We ran PBE on the (100) facet of Si₅C (space group Imm2) (d_slab = 7.1 Å) and found that its calculated VBM–CBM gap is 0.0 eV.

When the (110) facet of Ti₂RuCu (space group P4/mmm) (d_slab = 4.3 Å) is calculated with rev-vdW-DF2, the average DOS within approximately ±0.2 eV of the Fermi level is 1.083 states/eV per atom.

We ran PBE on rubidium nickel chloride (RbNiCl₃) (space group P6₃/mmc) and found that its largest atomic spin magnetic moment is 1.479 Bohr magnetons. When RbNiCl3 (P63/mmc) is measured, the ordered moment is 1.2 μB (for Ni, neutron diffraction).

When ordered Ge₀.₇₅Si₀.₂₅O₂ (space group P2/m) is calculated with PBE, the calculated largest Eg near the Fermi energy is 1.773 eV and the calculated energy gap between occupied and unoccupied states is 1.773 eV.

We ran PBE on the (112̄0) facet of In₂AlP₂As (space group P3m1) (d_slab = 4.2 Å) and found that its average distance from each atom to its closest neighbor is 2.438 Å, its extent of the slab's atomic coordinates along the surface normal is 2.962 Å and its minimum interatomic distance is 2.311 Å.

When a neutral missing Na atom in NaCrSe₂ (space group R3̄m) (calculated in a cell of 28 atoms) is calculated with PBEsol, the average outward breathing displacement of the defect's nearest neighbours is -0.002 Å and the largest displacement of a host atom is 0.078 Å.

We ran r2SCAN on Zn₄Sn₄SbP₇ (space group P1) and found that its direction-averaged hole mass mh (harmonic mean) is 0.167 m0 and its mixing energy relative to ZnSnSb₂ and ZnSnP₂ in the I4̄2d structure is 24.65 meV atom⁻¹.

We ran rVV10 on substitutional Sn on the Ga site (site 1 of 2) in GeGa₂Sb₂Te₇ (space group P3m1) (1 in every 8 substituted) and found that its average DOS within approximately ±0.4 eV of the Fermi level is 0.447 states/eV per atom.

When a neutral In vacancy in InGaAl2N4 (space group P-42m) (64-atom cell) is calculated with r2SCAN, the cell spin magnetic moment is 3 Bohr magnetons and the largest atomic spin magnetic moment is 0.504 Bohr magnetons.

When a nanosheet of ordered W₀.₅Mo₀.₅O₃ (space group Pm) (1-layer-thick film) is calculated with PBE0@PBE (remark: doubtful), the electron affinity is 6.8 eV.

When the (112̄0) facet of B₂NP (space group R3m) (d_slab = 8.7 Å) is calculated with LDA, the ionisation energy is 5.0 eV.

When the (100) surface of LiLaBi2 (space group P4/nmm) (9.1 Å film) is calculated with PBEsol, the vacuum work function is 3.8 eV.

We ran GLLB-SC on a nanosheet of ordered WS₁.₅Se₀.₅ (space group P2/m) (N = 2 layers) (remark: doubtful) and found that its effective mass of electrons is 0.67 m0.

When the (10-10) surface of Fe2Ni (space group P-3m1) (13.5 Å film) is calculated with PW91, the vacuum work function is 4.0 eV.

When KFeCl₃ (space group Pnma) is calculated with MACE-MPA-0 (machine-learned potential), the atomic volume is 25 Å3/atom. Experimentally, it has a volume of 23.71 Å³/atom (diffraction).

When Bi₄AsTe₄Br (space group C2/m) is calculated with HSE06 (remark: doubtful: the step to a band edge, which was taken from another method's bands, may not hold here), the calculated VBM–CBM gap is 0.0 eV.

When Na₂HfWO₆ (space group R3̄) is calculated with PBE (remark: doubtful), the effective mass of electrons is 0.54 m0.

We ran r2SCAN+D3(BJ) on a neutral H interstitial in bixbyite In2O3 (space group Ia-3) (40-atom cell, In-rich) (remark: doubtful: it includes the strain energy of another functional's geometry) and found that its E_f is 0.6 eV.

We ran MACE-MPA-0 (machine-learned potential) on a neutral missing N atom (site 3 of 4) in Ti₂AlN₃ (space group P1̄) (36-atom simulation cell, with respect to the elemental phases) and found that its E_f is 2.8 eV.

We ran PBEsol on the (100) facet of CaBGeP (space group P4/nmm) (d_slab = 4.0 Å) (remark: doubtful) and found that its average DOS within approximately ±0.2 eV of the Fermi level is 0.255 states/eV per atom.

We ran PBEsol on substitutional Pt on the Rh site in B2 AlRh (with 25% platinum) and found that its lattice parameter a is 2.996 Å, its average of the 8 shortest interatomic distances from the doping site is 2.595 Å and its relative change in mean atomic volume is 2.411 %.

When Ti₃CN₂ (space group C2/m) is calculated with PET-OMat-S (machine-learned potential), the E_f is -1.5 eV per atom.

We ran AM05 on substitutional Al on the Si site in Cs₂SiSe₄ (space group P1̄) (1 in every 4 substituted) and found that its calculated largest Eg near the Fermi energy is 1.703 eV and its calculated energy gap between occupied and unoccupied states is 0.000 eV.

We ran PBEsol on Te₄S₅ (space group P1) (remark: doubtful) and found that its orientationally averaged electronic relative permittivity εr,∞ is 16.27 and its directionally averaged long-wavelength refractive index is 4.034.

We ran MEAM (force field) on MnFe2Co (space group Imma) and found that its θD from elastic constants is 436.9 K.

When PtPd₂ (space group P3̄m1) is calculated with PBEsol (remark: doubtful), the average DOS within approximately ±0.4 eV of the Fermi level is 1.526 states/eV per atom.

When the (001) facet of sodium sulphide (Na₂S) (space group Pnma) (d_slab = 16.6 Å) is calculated with HSE06@PBE, the calculated minimum direct band gap is 2.905 eV.

We ran PBEsol on the (001) facet of rock-salt zirconium mononitride (d_slab = 13.7 Å) and found that its surface energy σ is 1.6 J m-2.

We ran rev-vdW-DF2 on substitutional Br on the Se site (next to 2 Mo and 1 W) in WMoS₃Se (space group Pm) (1 in every 4 substituted) (remark: doubtful: it includes the strain energy of another functional's geometry) and found that its substitutional energy is 1.0 eV.

We ran LDA on Ta substituting for Zr in ZrTiSi2 (space group P21/m) (12.5% Ta) and found that its average DOS within approximately ±0.4 eV of the Fermi level is 0.366 states/eV per atom.

When a (001) surface slab of cesium iodide (CsI) (slab thickness of about 8 Å) is calculated with HSE03, the calculated VBM–CBM gap is 4.7 eV.

When a nanosheet of hafnium ditelluride (HfTe₂) (space group P3̄m1) (N = 3 layers) is calculated with PBE+D3(BJ), the average distance from each atom to its closest neighbor is 2.872 Å, the height difference Δz between the highest and lowest atoms is 16.79 Å and the average layer spacing d_avg is 6.595 Å.